Calculated properties

PBEsol+D3(BJ) predicts that Cs$_{5}$AgCl$_{4}$ [I4/mmm] has a calculated min. direct gap of 1.223 eV.
PBE0+SOC gives Ga$_{2}$Se$_{2}$S [Cm] (biaxially strained by -3% in the (100) plane) a calculated min. direct gap of 2.645 eV.
HSE06 predicts that MgSe [P42/mnm] (at 3 GPa) has a calculated min. direct gap of 3.829 eV. In experiments on MgSe (zincblende, F-43m) at ambient pressure, the band gap is 4.0 eV.
r2SCAN predicts that Mg$_{2}$Zn$_{2}$S$_{3}$Se [P3m1] (ε = +2% along [11-20], all other strain components zero) has a calculated min. direct gap of 2.345 eV.
AK13 predicts that Ba$_{4}$Hf$_{3}$PbO$_{12}$ [P4/mmm] has a calculated min. direct gap of 1.756 eV.
SOGGA predicts that CdZn$_{3}$Se$_{2}$Te$_{2}$ [Pm] has a calculated min. direct gap of 0.595 eV.
HSE06+D3(BJ) predicts that selenium trioxide [P2$_{1}$/c] has a calculated min. direct gap of 4.967 eV.
mBEEF gives baddeleyite-type titanium dioxide a calculated min. direct gap of 2.877 eV. As measured, TiO2 (anatase, I41/amd) has a smallest direct gap of 3.98 eV (experiment quoted from earlier work).